r2SCAN predicts that MnCr2SnO6 (R3) has a cell length a of 5.169 Å and a c of 13.82 Å.
LDA predicts that a Cd dopant on an Ag site (site 3 of 3) in CaAg6Al6 (C2/m) (1/12 substitution) has an electronic DOS in a window of about ±0.4 eV centered on the Fermi energy of 0.300 states/eV per atom.
rev-vdW-DF2 gives a Nb dopant on a Ta site (site 2 of 2) in Ta3Mo8 (C2/m) (1/9 substitution) an electronic DOS in a window of about ±0.4 eV centered on the Fermi energy of 0.503 states/eV per atom.
PBEsol gives neutral interstitial Cu in Ba3WO5Cl2 (P21/m) (44-atom host supercell) (remark: doubtful: it relaxed to a cell whose proportions differ from the given one's by over 8%) a net spin magnetic moment per cell of 1 Bohr magnetons and a largest on-site spin moment of 0.289 Bohr magnetons.
r2SCAN predicts that a Ga dopant on an Al site (6-fold site) in CaY2Cu2Al7 (R-3m) (1/28 substitution) has a substitutional energy of -0.05 eV.
PBEsol predicts that B2 PtAl (Pm-3m) has a calculated energy gap of 0.00 eV. Experiment gives PtAl (cubic chiral B20 (FeSi type), P213) a band gap of 0 eV (metallic, no gap).
r2SCAN+SOC gives Sr2ZrAlO6 (Fm-3m) an electronic DOS in a window of about ±0.4 eV centered on the Fermi energy of 0.475 states/eV per atom.
r2SCAN predicts that Ti substituting for Sc in Sc2C (P-3m1) (1 in 18) has a cell length a of 3.306 Å, a c of 5.623 Å, an average distance from the dopant site to its 3 nearest neighbors of 2.086 Å and a relative variation of the volume per atom of -1.656 %.
SevenNet-l3i5 (machine-learned potential) predicts that ordered Cd0.6Mg0.4S0.8Se0.2 (Imm2) has a heat of formation of -0.83 eV/atom.
PET-MAD-S 1.6 (machine-learned potential) predicts that MgY3Ir2 (P4/mmm) has a Hill shear modulus of 33.78 GPa, a Hill Young's modulus E_H of 86.80 GPa, a stiffness matrix element C11 of 124.9 GPa, a stiffness matrix element C12 of 63.24 GPa, a stiffness matrix element C13 of 48.64 GPa and a stiffness matrix element C33 of 70.00 GPa.
optPBE-vdW predicts that a (110) slab of ordered Hg0.5Zn0.5Se0.5Te0.5 (Pmn21) (7.7 Å thick) has a conduction band minimum below the vacuum level of 4.39 eV.
optB88-vdW gives a slab cut parallel to the (100) plane of Nb8V2Mo (slab thickness of about 8 Å, indexed in the ordered cell, V atoms nearest the surface replaced with Ti) an electronic DOS in a window of about ±0.2 eV centered on the Fermi energy of 1.314 states/eV per atom.